triclinic Cd2V2O7 (P-1) was studied in r2SCAN meta-GGA, where its V/N equals 12.8 Å3/atom. Measurements on it find a volume of 12.79 Å³/atom (296 K, diffraction).
RhPdAuSn (Pmmm) was studied in r2SCAN meta-GGA, where its V/N equals 16.4 Å3/atom.
Within r2SCAN+U, monoclinic K2NiZr2F12·6H2O (P2_1/c) is found to have a V/N of 11.0 Å3/atom. In the lab, it shows a volume of 11.11 Å³/atom (296 K, diffraction).
Within r2SCAN meta-GGA, Li4Pu3ZrSe8 (R-3m) is found to have a V/N of 23.4 Å3/atom.
orthorhombic Li2PdH5 (Cmcm) was studied in r2SCAN meta-GGA, where its V/N equals 9.1 Å3/atom.
tetragonal Y5CoSe4 (I4/m) was studied in r2SCAN meta-GGA, where its V/N equals 24.2 Å3/atom.
monoclinic C12H8CoN4 (C2/c) was studied in r2SCAN+rVV10, where its V/N equals 10.3 Å3/atom.
cubic K3CeF8 (Pm-3m) was studied in r2SCAN meta-GGA, where its V/N equals 17.5 Å3/atom.
Within r2SCAN meta-GGA, MgCu6Al2 (C2/c) is found to have a V/N of 12.8 Å3/atom.
Sr2Pd3ZnGa4 (P-4m2) was studied in r2SCAN meta-GGA, where its V/N equals 20.0 Å3/atom.
Within r2SCAN meta-GGA, orthorhombic Mg5Sn2 (Ibam) is found to have a V/N of 23.1 Å3/atom.
cubic V6WGe (Pm-3) was studied in r2SCAN meta-GGA, where its V/N equals 13.7 Å3/atom.
monoclinic CeSm2YN4 (P2/m) was studied in r2SCAN meta-GGA, where its V/N equals 15.7 Å3/atom.
rhombohedral Y2Fe5Co12 (R-3m) was studied in r2SCAN meta-GGA, where its V/N equals 12.9 Å3/atom.
monoclinic C17H16O4S2 (C2/c) was studied in r2SCAN+rVV10, where its V/N equals 9.7 Å3/atom.
monoclinic NaAgCl5 (C2/c) was studied in r2SCAN+rVV10, where its V/N equals 29.0 Å3/atom.
tetragonal FePd4Au3 (P4/mmm) was studied in r2SCAN meta-GGA, where its V/N equals 15.6 Å3/atom.
Within r2SCAN+rVV10, Rb3AuI2 (Immm) is found to have a V/N of 46.0 Å3/atom.
HfGeTe3 (Pnma) was studied in r2SCAN+rVV10, where its V/N equals 31.6 Å3/atom.
tetragonal Hf2Ru3Sn (P4/mmm) was studied in r2SCAN meta-GGA, where its V/N equals 16.7 Å3/atom.
La4PdTe3 (P2/c) was studied in r2SCAN+rVV10, where its V/N equals 32.6 Å3/atom.
trigonal LuCrPoO6 (P-31c) was studied in r2SCAN meta-GGA, where its V/N equals 12.5 Å3/atom.
Within r2SCAN meta-GGA, Li2Mo4O13 (P-1) is found to have a V/N of 13.2 Å3/atom. In experiments on Li2Mo4O13 (P21), the volume is 13.11 Å³/atom (153 K, diffraction).
Within r2SCAN meta-GGA, tetragonal TiRh5As (P4/mmm) is found to have a V/N of 14.6 Å3/atom.